First-principles data

- potassium chloride in Pm-3m, cubic: PET-MAD-S 1.6 (machine-learned potential) shear modulus (Hill average) 11.72 GPa, Young's modulus (Hill average) 29.85 GPa, elastic constant C11 54.07 GPa, elastic constant C12 5.86 GPa, elastic constant C44 6.90 GPa, Poisson's ratio (Hill average) 0.273; vs experimental value: KCl (Fm-3m): Young's modulus 24.1 GPa; KCl (rock salt, Fm-3m): shear modulus 9.59 GPa (single crystal, 298 K, Hill average of single-crystal elastic constants, ultrasonic pulse); KCl (sylvite, Fm-3m): Poisson's ratio 0.27
- SnSiS₂Se₂ in P1, triclinic: revPBE computed band gap 1.73 eV
- GaAlO₃ in R-3, rhombohedral, Zn substitutional on Ga (Zn(Ga)), 1 out of 8: GGA-PBEsol lattice constant a 4.894 Å, lattice constant c 13.28 Å, mean distance from the doped site to its 6 nearest neighbours 2.071 Å, change in volume per atom 0.484 %
- RuIrSi₄ in R-3m, rhombohedral, (11-20) surface, 5.7 Å slab: GGA-PBEsol density of states within about 0.2 eV of the Fermi level 0.499 states/eV per atom
- Sn₃Ge₂SiN₈ in Imm2, orthorhombic, Bi substitutional on Ge (Bi(Ge)), 1 out of 4: GGA-PBE substitution energy 2.94 eV
- GeSiO₄ in P2₁/c, monoclinic, (001) surface, 9.4 Å slab: GGA-PBEsol computed smallest direct gap 2.591 eV
- PbSnSSe in R3m, (11-20) surface, 6.4 Å film: HSE03 computed smallest direct gap 1.107 eV
- Mg4HfN4 in P-43m, neutral N interstitial, 36-atom cell: GGA-PBEsol largest shift of a host atom 0.600 Å
- In6Te4SeS in Cm: PBE+D3(BJ) density 6.261 g/cm³, mean distance to the nearest neighbour 2.767 Å, lattice constant a 12.07 Å, lattice constant b 4.311 Å, lattice constant c 14.20 Å, β of the conventional cell 109.9 °
- AuAg in R-3m, rhombohedral, (10-10) surface, 6.8 Å slab: GGA-PBE work function 4.75 eV
- Si₃C₂Ge in C222₁, orthorhombic, (110) surface, 13.6 Å slab: GGA-PBEsol mean distance to the nearest neighbour 2.003 Å, distance between the film's outermost nuclei 13.36 Å, shortest distance between two atoms 1.874 Å
- Ge₂STe in P2₁/m, monoclinic: rVV10 volume 26.0 Å³/atom
- epsilon-indium sulfide: PBE+D2 (remark: doubtful: it includes the strain energy of another functional's geometry) energy of formation -0.44 eV/atom; vs experimental value: In2S3 (I41/amd): formation enthalpy -355.8 kJ/mol (298 K)
- LaAgSb2 in P4/nmm: r²SCAN density of states within about 0.4 eV of the Fermi level 0.251 states/eV per atom
- Pb₃SSe₂ in Immm, orthorhombic, (001) surface, 19.2 Å slab: r²SCAN electron affinity 4.09 eV
- CdZnAl2Ga2O8 in Imm2: GGA-PBEsol volume 10.5 Å³/atom
- ScInAl2N4 in Imma, (110) surface, 8.7 Å film: GGA-PBEsol computed band gap 1.44 eV
- Mo2S3Te in P3m1, neutral Mo-on-S antisite (site 1 of 6), 36-atom cell, from the pure elements: rev-vdW-DF2 defect formation energy 5.37 eV
- AgAl₅ in P2/m, monoclinic, (001) surface, 20.8 Å slab: LDA surface energy 0.97 J/m2
- Na₂BaSi₄ in Ima2, orthorhombic, Mg substitutional on Na (Mg(Na)) (13-fold site), 1 out of 8: GGA-PBE lattice constant a 9.481 Å, lattice constant b 18.14 Å, lattice constant c 8.560 Å, mean distance from the doped site to its 13 nearest neighbours 3.520 Å, change in volume per atom -0.782 %
- Au₂P₃TeI₂ in Pm, monoclinic: PET-OMat-S (machine-learned potential) highest zone-centre vibration of the computed cell 417.1 cm⁻¹
- SrBiS₂F, two-dimensional structure: HSE computed widest gap near the Fermi level 1.411 eV, computed gap between filled and empty levels 1.411 eV
- Fe₃CoB₂ in Fmm2, orthorhombic, (110) surface, 5.4 Å slab: r²SCAN (remark: doubtful: it includes the strain energy of another functional's geometry) surface energy 2.69 J/m2
- PbFBr in P4/nmm, tetragonal, two-dimensional structure, layer number N = 1: vdW-DF cleavage energy 0.32 J/m2
- luzonite-type InGa₃N₄: GFN1-xTB (tight binding) highest zone-centre vibration of the computed cell 464.4 cm⁻¹, energy of mixing from InN and GaN in the F-43m structure -50.92 meV/atom
- silica in Pna2₁, orthorhombic, (010) surface, 14.3 Å slab: HSE06@PBE ionization energy 9.46 eV; vs experimental value: SiO2 (amorphous): ionisation energy 9.4 eV
- rhombohedral tungsten disulfide: r2SCAN+D3(BJ)-ATM volume 18.2 Å³/atom; vs experimental value: volume 17.74 Å³/atom (diffraction)
- Sn₃Si₅ in P-43m, cubic: GGA-PBEsol hole mass (harmonic mean over directions) 0.159 m_e, shear modulus (Hill average) 41.79 GPa, Young's modulus (Hill average) 104.1 GPa, highest zone-centre vibration of the computed cell 423.9 cm⁻¹, energy of mixing from Si and Sn in the Fd-3m structure 136.0 meV/atom
- SnSiGe₂ in Pm, monoclinic, neutral vacant Sn site (Va(Sn)) (site 1 of 3), 24-atom cell, chemical potentials of the pure elements: GGA-PBEsol (remark: doubtful: it includes the strain energy of another functional's geometry) defect formation energy 1.66 eV
- SrCd in Pm-3m: GGA-PBE density of states within about 0.4 eV of the Fermi level 0.754 states/eV per atom, Drude plasma energy (mean over directions) 4.774 eV, resistivity times mean free path, ρλ (mean over directions) 14.94 10⁻¹⁶ Ω m²
- Ga₄PAs₂Sb in Pmm2, orthorhombic, neutral vacant As site (Va(As)) (site 2 of 2), 32-atom cell, chemical potentials of the pure elements: GGA-PBEsol defect formation energy 2.95 eV
- Al2AsP in P-4m2, neutral As vacancy, 32-atom cell, from the pure elements: GGA-PBE defect formation energy 3.76 eV